DFT results

- chalcopyrite copper aluminum disulfide (No. 122): HISS mean atomic volume 19 Å3/atom; vs lab value: volume 18.57 Å³/atom (diffraction)
- HfCu₃S₄ (No. 215): r2SCAN+SOC mean atomic volume 21 Å3/atom